When Bi3SbTe6 in Cm (-1% biaxial strain in the (100) plane) is calculated with PBE+D3(BJ), the mean atomic volume is 32.8 Å^3/atom.
We ran LDA on TiAl in P-6m2 (-1% biaxial strain in the (0001) plane) and found that its mean atomic volume is 15.4 Å^3/atom.
We ran PBE+rVV10L on Pb4SSe3 in I4/mmm (remark: doubtful: it includes the strain energy of another functional's geometry) and found that its energy per atom referenced to the P4/mmm atomic arrangement is 0.140 meV/atom.
When LuRe6Sn6 in P6/mmm is calculated with PBEsol, the lattice parameter a is 5.463 Å, the unit-cell edge length c is 9.275 Å, the density is 13.88 g/cm³ and the nearest-neighbor distance averaged over all atoms is 2.809 Å.
When a sheet of In3Se2S (+1% biaxial strain in its plane) is calculated with optB86b-vdW (remark: doubtful), the EA is 4.83 eV.
We ran r2SCAN on Al2Au in I4/mcm and found that its DOS within ~0.4 eV of EF is 0.324 states/eV per atom.
We ran LDA on GaAlSb2 in P3m1 (+1.5% uniaxial strain along [1-100], other dimensions held) (remark: without LO-TO splitting) and found that its maximum zone-center phonon frequency (no LO-TO splitting) is 316 cm^-1.
Experiment gives unstrained ZnO (P63mc) an electronic permittivity of 3.73. We ran PBE on rock-salt ZnO in Fm-3m (+1% biaxial strain in the (111) plane) and found that its lowest optical phonon frequency at Γ (imaginary shown as negative) is 194.5 cm^-1 and its mean high-frequency relative permittivity is 5.617.
Experiment gives CsH (Fm-3m) a volume of 32.40 Å³/atom (diffraction). We ran PET-MAD-S 1.6 (machine-learned potential) on rock-salt CsH in Fm-3m and found that its mean atomic volume is 32.4 Å^3/atom.
We ran PBEsol on rutile VO2 in P42/mnm (+2% biaxial strain in the (001) plane) and found that its DOS within ~0.2 eV of EF is 0.554 states/eV per atom, its near-EF spin polarization is 72.15 %, its largest atomic spin magnetic moment is 0.974 μ_B and its avg. in-plane stress (+ = tension) is 8.298 GPa.
We ran LAK on Co3Pd in Imm2 (no spin) (remark: doubtful) and found that its DOS within ~0.4 eV of EF is 2.572 states/eV per atom.
When InScO3 in P63/mmc (+1.5% biaxial strain in the (0001) plane, other dimensions held) is calculated with PBEsol, the E(ε) − E(0) is 6.899 meV/atom and the avg. in-plane stress (+ = tension) is 6.098 GPa.
When In4PN3 in P-43m is calculated with r2SCAN, the ΔHf is -0.05 eV atom⁻¹.
When LiTiV2O6 in Cm (-2.4% biaxial strain in the (100) plane) is calculated with PET-OMat-S (machine-learned potential), the mean atomic volume is 10.7 Å^3/atom.
When PtPd2IrSi4 in Pm is calculated with SevenNet-l3i5 (machine-learned potential), the ΔHf is -0.63 eV atom⁻¹.
When FeOCl-type TiNBr (-3% uniaxial strain along [001]) is calculated with GLLB-SC, the theoretical bandgap is 1.60 eV.